Task: estimate the RS-DDH result for a neutral fluorine vacancy defect in LiBrF4 in #82 (48-atom simulation cell).
Answer: calculated widest DOS gap near the Fermi level E_F 5.384 eV, calculated HOMO-LUMO gap 5.384 eV, net spin magnetic moment per cell 1 μB and maximum local spin moment 0.357 μB

Q: What does DFT-HSE06 give for a bromine dopant on an oxygen site (site 3 of 4) in orthorhombic lanthanum tantalate (1/16 substitution)?
A: The calculated widest DOS gap near the Fermi level E_F is 4.190 eV and the calculated HOMO-LUMO gap is 0.000 eV.

Q: What does DFT-HSE06 give for a tellurium dopant on a chlorine site in K4AuCl3 in #221 (1/12 substitution)?
A: The calculated widest DOS gap near the Fermi level E_F is 2.700 eV, the calculated HOMO-LUMO gap is 1.153 eV, the net spin magnetic moment per cell is 1 μB and the maximum local spin moment is 0.548 μB.

Q: What does GW (G₀W₀@r2SCAN) give for a tungsten dopant on a magnesium site in orthorhombic magnesium germanium nitride (1/8 substitution)?
A: The calculated widest DOS gap near the Fermi level E_F is 2.542 eV and the calculated HOMO-LUMO gap is 0.623 eV.
Measurements on MgGeN2 (Pna21) find a band gap of 4.28 eV (film, optical transmittance).

Q: What does optB88-vdW give for a tin dopant on a silicon site in zinc metasilicate (ZnSiO3) in #72 (25% Sn substitution)?
A: The calculated widest DOS gap near the Fermi level E_F is 2.622 eV and the calculated HOMO-LUMO gap is 2.622 eV.

Task: estimate the DFT-r2SCAN result for hexagonal Gd2O3 in P-3m1.
Answer: calculated widest DOS gap near the Fermi level E_F 4.118 eV and calculated HOMO-LUMO gap 4.118 eV
In experiments on Gd2O3 (bixbyite, Ia-3), the band gap is 5.3 eV.

Q: What does HSE06+D3(BJ) give for a nitrogen dopant on a sulfur site (site 5 of 6) in HfZrPtS6 in #156 (1/24 substitution)?
A: The calculated widest DOS gap near the Fermi level E_F is 1.341 eV, the calculated HOMO-LUMO gap is 1.341 eV, the net spin magnetic moment per cell is 1 μB and the maximum local spin moment is 0.775 μB.

Q: What does TM give for a fluorine dopant on an oxygen site (site 2 of 3) in kagome-staircase nickel orthovanadate (1/16 substitution) (remark: doubtful)?
A: The calculated widest DOS gap near the Fermi level E_F is 0.653 eV and the calculated HOMO-LUMO gap is 0.337 eV.
Measurements on undoped Ni3V2O8 (Kagome staircase, Cmce) find a band gap of 2.29 eV (single crystal, 300 K, optical absorption).

Task: estimate the r2SCANh result for neutral interstitial germanium in GeFCl in #1 (36-atom simulation cell).
Answer: calculated widest DOS gap near the Fermi level E_F 2.378 eV and calculated HOMO-LUMO gap 2.378 eV

Q: What does DFT-r2SCAN give for a neutral H interstitial in TiSi2C3 in P3m1 (54-atom cell)?
A: The calculated widest DOS gap near the Fermi level E_F is 1.453 eV and the calculated HOMO-LUMO gap is 0.000 eV.

Q: What does DSH give for orthorhombic SiS2 in Ibam?
A: The calculated widest DOS gap near the Fermi level E_F is 4.883 eV and the calculated HOMO-LUMO gap is 4.883 eV.

Q: What does DFT-r2SCAN give for a two-dimensional crystal of silicon telluride (Si2Te3)?
A: The calculated widest DOS gap near the Fermi level E_F is 0.604 eV and the calculated HOMO-LUMO gap is 0.000 eV.

Q: What does HSEsol give for N substituting for O in a sheet of Sr2ZnO2I2 (1 in 8) (remark: doubtful)?
A: The calculated widest DOS gap near the Fermi level E_F is 1.737 eV, the net spin magnetic moment per cell is 1 μB and the maximum local spin moment is 0.254 μB.

Q: What does DFT-HSE06 give for InAlPSb in Cm?
A: The calculated widest DOS gap near the Fermi level E_F is 0.663 eV and the calculated HOMO-LUMO gap is 0.663 eV.

Task: estimate the optB88-vdW result for germanium dioxide (GeO2) in #87.
Answer: calculated widest DOS gap near the Fermi level E_F 2.854 eV and calculated HOMO-LUMO gap 2.854 eV
In the lab, GeO2 (rutile, P42/mnm) shows a band gap of 4.68 eV (10 K, optical absorption).

Task: estimate the DFT (LDA) result for a copper dopant on a zirconium site in c-zirconium(IV) nitride (4.17% Cu substitution).
Answer: calculated widest DOS gap near the Fermi level E_F 0.575 eV and calculated HOMO-LUMO gap 0.000 eV
In experiments on undoped Zr3N4 (cubic Th3P4 type, I-43d), the band gap is 1.6 eV (direct; spectroscopy combined with theory, soft X-ray spectroscopy).